PBEsol+D3(BJ) gives the (11-20) surface of wurtzite CdTe (P63mc) (7.0 Å film) a computed E$_g$ of 2.06 eV. Experiment gives CdTe (P63mc) a band gap of 1.47 eV (film, UV-Vis absorption).
WC gives a (100)-oriented surface of famatinite-type Cu$_3$SbSe$_4$ (14.1 Å film) a computed E$_g$ of 0.00 eV. Experimentally, bulk Cu3SbSe4 (I-42m) has a band gap of 0.31 eV.
revPBE gives zinc blende TaC a computed E$_g$ of 0.00 eV.
DFT-PBE predicts that SnSi$_5$C$_6$ (Pm) has a computed E$_g$ of 0.93 eV.
HSE06@PBE gives the (100) surface of YTaO4 (P21) (5.1 Å film) a computed E$_g$ of 4.70 eV. Measurements on bulk YTaO4 (phase not stated) find an optical gap of 5.1 eV (absorbance spectrum).
DFT (LDA) gives a nanosheet of PbZnO$_2$ (P4mm) (3 layers) a computed E$_g$ of 0.22 eV.
DFT (LDA) gives a (0001)-oriented surface of beta-Sn$_3$N$_4$ (3.4 Å film) a computed E$_g$ of 1.18 eV. In the lab, bulk Sn3N4 (γ, spinel, Fd-3m) shows a band gap of 1.6 eV (direct, approximate).
rSCAN predicts that MgAl$_2$TiN$_4$ (P$\bar{6}$m2) has a computed E$_g$ of 0.28 eV.
r2SCAN+D4 gives a (11$\bar{2}$0)-oriented surface of wurtzite MgTe (13.8 Å film) a computed E$_g$ of 3.28 eV. Measurements on bulk MgTe (β, wurtzite, P63mc) find a band gap of 3.49 eV (direct).
DFT (LDA) gives a (311)-oriented surface of fcc In (10.1 Å film) a computed E$_g$ of 0.00 eV. In the lab, bulk In (phase not stated) shows a band gap of 0 eV (a metal, no gap).
HSEsol gives ordered Ti$_{0.5}$Hf$_{0.5}$O$_2$ (Pmn2$_1$) a computed E$_g$ of 4.92 eV. Measurements on Ti0.5Hf0.5O2 (orthorhombic, Pbcn) find an optical gap of 3.42 eV (film, annealed, indirect allowed transition, XPS Hf:Ti 0.38:0.62, optical absorption).
DFT-PBEsol gives a (100)-oriented surface of SrSnP (P4/nmm) (8.6 Å film) a computed E$_g$ of 0.00 eV. Measurements on bulk SrSnP (P4/nmm) find a band gap of 0 eV (a metal, no gap).
DFT-PBE gives a (0001) film of RuIr (about 9 Å thick ({0001} on the underlying hexagonal axes)) a computed E$_g$ of 0.00 eV.
DFT-HSE06 gives a sheet of BiSbSeTe2 (R3m) (2 layers) a computed E$_g$ of 0.66 eV.
LDA+U gives BeZn$_3$S$_4$ (P$\bar{4}$3m) a computed E$_g$ of 2.68 eV.
DFT (LDA) predicts that a (0001)-oriented surface of Zr$_2$Ta$_3$ (R$\bar{3}$m) (14.6 Å film) has a computed E$_g$ of 0.00 eV.
HSE06@PBE gives a sheet of In2SbI (P63mc) (2 layers) a computed E$_g$ of 0.98 eV.
HSE06@PBE gives LiNbS3 (R-3) a computed E$_g$ of 1.90 eV.
PBE0@PBE predicts that AlAs has a computed E$_g$ of 2.75 eV. When it is measured, the band gap is 2.15 eV (300 K).
GLLB-SC predicts that a nanosheet of 1T-HfSe$_2$ (P$\bar{3}$m1) (2 layers) has a computed E$_g$ of 1.13 eV. Experimentally, bulk HfSe2 (1T octahedral layered, P-3m1) has a band gap of 1.13 eV.
DFT (LDA) gives a (101)-oriented surface of gamma-TiAl (4.6 Å film) a computed E$_g$ of 0.00 eV. As measured, bulk TiAl (phase not stated) has a band gap of 0 eV (metallic, no gap).
DFT-HSE06 predicts that TaVO$_5$ (P2$_1$/m) has a computed E$_g$ of 2.97 eV.
DFT-r2SCAN predicts that a (001)-oriented surface of Ag$_2$Ni$_3$Sn$_2$ (C2/m) (5.1 Å film) has a computed E$_g$ of 0.00 eV.
DFT-PBEsol gives the (001) surface of Cr (Im-3m) (7.0 Å film) (remark: doubtful) a computed E$_g$ of 0.00 eV. In the lab, bulk Cr (bcc, Im-3m) shows a band gap of 0 eV (a metal, no gap).
LDA+SOC predicts that ordered Si$_{0.75}$Ge$_{0.25}$ (C2) has a computed E$_g$ of 0.96 eV.
LAK gives a (110)-oriented surface of GaP (5.8 Å film) a computed E$_g$ of 0.98 eV. As measured, bulk GaP (cubic, F-43m) has a band gap of 2.26 eV (300 K).
DFT-HSE06 predicts that LiInTe$_2$ (P3m1) has a computed E$_g$ of 0.60 eV. In experiments on LiInTe2 (chalcopyrite, I-42d), the band gap is 1.46 eV.
DFT (LDA) predicts that a nanosheet of Bi$_2$Sb$_2$Se$_3$Te$_3$ (Cm) (1 layer) has a computed E$_g$ of 0.78 eV.
DFT-PBEsol gives a (100) film of Au3In (about 7 Å thick) a computed E$_g$ of 0.00 eV.
DFT-PBEsol gives the (001) surface of PdSi (P213) (7.2 Å film) a computed E$_g$ of 0.00 eV. In experiments on bulk PdSi (B31, Pnma), the band gap is 0 eV (a metal, no gap).
PBE+D3(BJ) predicts that HfTe$_5$ (Cmcm) has a computed E$_g$ of 0.00 eV. Experiment gives HfTe5 (Cmcm) a band gap of 0.03 eV (single crystal, 185 K, ARPES).
DFT-PBEsol predicts that a (001)-oriented surface of anticotunnite Na$_2$S (4.2 Å film) has a computed E$_g$ of 1.66 eV.